VSi2C3 (Cmc21), on the lattice of MoSi2C3 / PBEsol+DMFT / max. long-lived d moment (PM state): 0.566 Bohr magnetons / maximum instantaneous local moment of a d shell: 1.794 Bohr magnetons / quasi-particle mass in units of the bare band mass: 1.475
Zr4C2TeSe (P-6m2) / r2SCAN+rVV10 / average volume per atom: 17 Å³ per atom
Pt2NiCu9 (Cmmm), +1.5% biaxial strain in the (001) plane / PET-OMat-S (machine-learned potential) / E_strain: 2.229 meV/atom / direction-averaged in-plane stress σ_ip (positive for tension): 1.785 GPa
intermetallic Fe2Co7 (No. 162) / OFR2 (remark: doubtful: it includes the strain energy of another functional's geometry) / heat of formation: 0.0 eV atom⁻¹
intermetallic Zr4Cu3Ni5Sn4 (No. 215) / optB88-vdW / average DOS within approximately ±0.4 eV of the Fermi level: 0.353 states/eV per atom
Sb4Te3 (R-3m), +1.8% shear strain between [11-20] and [0001] / DFT (LDA) / computed band gap: 0.0 eV
BeHgGe2As4 (No. 39) / hybrid DFT (HSE06) / computed band gap: 0.6 eV
Ag2AuGaF6 (silver gold gallium fluoride) (No. 12) / hybrid DFT (HSE06) (remark: doubtful: it includes the strain energy of another functional's geometry) / heat of formation: -1.7 eV atom⁻¹
intermetallic Ru4PtGa5 (No. 123) / TM / average DOS within approximately ±0.2 eV of the Fermi level: 0.685 states/eV per atom
dinickel germanide (Ni2Ge) (No. 189), -2% biaxial strain in the (0001) plane / DFT (r2SCAN) / strain perpendicular to the (0001) plane: 4.548 %
TiGeO4 (No. 82), +1.5% biaxial strain in the (001) plane, other dimensions held / HSE06+BSE / E_B of the lowest-lying direct exciton: 2.207 eV / spectral position of the lowest-energy bright exciton: 4.328 eV / n_BSE(589 nm): 1.728
Hf3Sn (Pm-3m) / MACE-MPA-0 (machine-learned potential) / average volume per atom: 22 Å³ per atom
Sr3Al2Sn4 (C2/m) / DFT (r2SCAN) / lowest optical phonon frequency at Γ (imaginary shown as negative): 45.87 cm-1
ReNiZn4Cd2 (P4/mmm) / MACE-MPA-0 (machine-learned potential) (remark: without LO-TO splitting) / highest phonon wavenumber at q = 0 (without LO–TO splitting): 195 cm-1
Nd2FeIrO6 (neodymium iron iridium oxide) (No. 123) / DFT-PBEsol / computed band gap: 0.0 eV
C5H4N2O3Se2 (No. 2), on the lattice of C5H4N2O3S2 / HSE06+D3(BJ) / computed lowest direct band-gap energy E_dir: 3.227 eV
higher manganese silicide Mn4Si7, -1.6% uniaxial strain along [001] / TM (remark: doubtful: the cell isn't fully relaxed) / average volume per atom: 11 Å³ per atom; vs experiment: unstrained Mn4Si7 (P-4c2): volume = 12.12 Å³/atom (diffraction)
CuO (Cmce), started as Cmce / TPSS / average DOS within approximately ±0.2 eV of the Fermi level: 0.751 states/eV per atom
ZrNbSi2Sb2 (No. 99) / hybrid DFT (HSE06) / computed band gap: 0.0 eV
Pb6SSe4Te (No. 156) / hybrid DFT (HSE06) / lattice parameter along the a axis: 4.377 angstrom / unit-cell parameter c: 21.45 angstrom / theoretical density: 8.017 g cm⁻³ / average nearest-neighbour interatomic distance: 3.076 angstrom / shortest S–neighbor distance in the first coordination shell: 3.014 angstrom / distance from S to its farthest first-shell neighbor: 3.018 angstrom
intermetallic PtCu3Al6 (No. 156) / DFT (r2SCAN) / average volume per atom: 15 Å³ per atom
SnCd5S3TeSe2 (No. 8) / PET-OMat-S (machine-learned potential) / average volume per atom: 24 Å³ per atom
NaTlGeF6 (No. 216) / PET-MAD-S 1.6 (machine-learned potential) (remark: without LO-TO splitting) / highest phonon wavenumber at q = 0 (without LO–TO splitting): 602 cm-1
Ba3Pd2Ag2 (Immm) / PET-OMat-S (machine-learned potential) / Hill shear modulus: 12.77 GPa / Hill-averaged Young's modulus: 33.49 GPa / Poisson's ratio (Voigt–Reuss–Hill average): 0.311 / longitudinal wave speed c_L in a polycrystal: 2.710 km/s / aggregate shear-wave velocity V_S: 1.419 km/s / Debye temperature derived from elastic moduli: 149.7 K
Li2ScAlO4 (lithium scandium aluminum oxide) (No. 166) / DFT (r2SCAN) / theoretical density: 2.786 g cm⁻³ / average nearest-neighbour interatomic distance: 1.831 angstrom / lattice parameter along the a axis: 3.037 angstrom / unit-cell parameter c: 67.05 angstrom / mean distance between the lithium site and the 2 closest atoms: 1.764 angstrom
TiMoSe4 (titanium molybdenum selenide) (No. 35) / hybrid DFT (HSE06) / computed band gap: 0.0 eV
Mg2CdCo2O5 (magnesium cadmium cobalt oxide) (No. 1) / PBE+U / average volume per atom: 11 Å³ per atom
Bi3InS6 (bismuth indium sulfide) (No. 160), at 0.5 GPa / HSE06+D3 / average volume per atom: 25 Å³ per atom
intermetallic Ca8Li6AlCd (No. 65) / DFT-PBEsol / heat of formation: -0.1 eV atom⁻¹
intermetallic Co7Pd (No. 44) / EAM (force field) / bulk modulus B: 185 GPa
CaPbTi2O6 (calcium lead titanium oxide) (No. 99) / DFT-PBEsol / Hill shear modulus: 49.46 GPa / Hill-averaged Young's modulus: 126.8 GPa / C11: 275.2 GPa / C12: 101.5 GPa / C13: 80.77 GPa
TaNbSi2P2 (No. 6) / DFT-PBEsol (remark: doubtful: the cell's symmetry or starting geometry may have kept it from a lower structure) / bulk modulus B: 144 GPa